At the HSE06 level, Ba3Er2O6 in Cmcm shows an E_f of -3.1 eV atom⁻¹. At the r2SCAN level, triclinic AgCr2O4(SO4)2 in P-1 shows a volume of 14 Å^3/atom. According to r2SCAN, Ca4EuO5 in I4/m has a volume of 14 Å^3/atom. At the r2SCAN level, monoclinic Be3SiO5 in P21 shows an E_f of -2.9 eV atom⁻¹. At the r2SCAN+U level, orthorhombic RbCoF4 in Aem2 shows a net spin moment of 0.0 μB/atom. According to r2SCAN, rhombohedral Li3BO3 (lithium orthoborate) in R3m has a volume of 9 Å^3/atom. In experiments on Li3BO3 (P21/c), the volume is 8.74 Å³/atom (diffraction). At the r2SCAN level, cubic Os2TiGa in Fm-3m shows a D_calc of 14.59 g/cm³, a decomposition energy (negative if stable) of 58 meV per atom, an atomization energy per atom of 6.38 eV atom⁻¹ and a density of states at the Fermi level of 0.48 per eV per atom. According to DD-r2SCANH with spin-orbit coupling, cubic lead lutetium tantalate has a DD-r2SCANH minimum direct gap minus fundamental gap of 0.00 eV. At the r2SCAN level, cubic MnCo3C in Pm-3m shows a theoretical band gap of 0.0 eV. According to r2SCAN, hexagonal MoRhGe in P-62m has a D_calc of 10.11 g/cm³, an atomization energy per atom of 5.20 eV atom⁻¹ and a density of states at the Fermi level of 0.158 per eV per atom. At the r2SCAN level, orthorhombic La2Cu2O5 in Pbam shows a volume of 12 Å^3/atom. Experimentally, La2Cu2O5 (Pbam) has a volume of 12.44 Å³/atom (10 K, diffraction). At the r2SCAN level, rhombohedral BaRh2Zn in R-3m shows an E_f of -0.3 eV atom⁻¹. According to r2SCAN, Ni5Al3 in Cmmm has a volume of 11 Å^3/atom. According to the Bethe-Salpeter equation (on r2SCAN's bands, from HSE06's gap), monoclinic LiPO3 (lithium metaphosphate) in C2/c (gap: HSE06) has an excitation energy of the lowest bright exciton (using the HSE06 band gap) of 6.94 eV. According to r2SCAN, Cs2NaGaF6 in P-3m1 has a D_calc of 4.11 g/cm³, a decomposition energy (negative if stable) of 45 meV per atom and an atomization energy per atom of 4.08 eV atom⁻¹. At the r2SCAN level, tetragonal GdPd2Ge2 in I4/mmm shows an E_f of -0.8 eV atom⁻¹. At the r2SCAN+U level, tetragonal Fe2TiO4 (iron orthotitanate) in I41/a shows a D_calc of 4.76 g/cm³ and a decomposition energy (negative if stable) of 11 meV per atom. In experiments on Fe2TiO4 (ulvöspinel, Fd-3m), the density is 4.78 g/cm³. According to r2SCAN+rVV10, trigonal MgBi in P-3m1 has a D_calc of 6.26 g/cm³, a decomposition energy (negative if stable) of 89 meV per atom, an atomization energy per atom of 2.35 eV atom⁻¹ and a density of states at the Fermi level of 0.18 per eV per atom. At the HSEsol level, NaBeAs in P63/mmc shows an E_f of -0.5 eV atom⁻¹. According to r2SCAN, cubic LiYbSb in F-43m has a D_calc of 5.74 g/cm³, a decomposition energy (negative if stable) of 127 meV per atom, an atomization energy per atom of 2.98 eV atom⁻¹ and a density of states at the Fermi level of 0.52 per eV per atom. According to r2SCAN+rVV10, monoclinic IrSb2 in P21/c has an E_f of -0.4 eV atom⁻¹. At the r2SCAN level, monoclinic YMnFe4S4 in P2/m shows an E_f of -0.7 eV atom⁻¹. According to r2SCAN, cubic CoRh2Zn in Fm-3m has a decomposition energy (negative if stable) of 8 meV per atom and a density of states at the Fermi level of 0.80 per eV per atom. According to r2SCAN, orthorhombic Pd6PtZn2Tl in Cmmm has a volume of 15 Å^3/atom.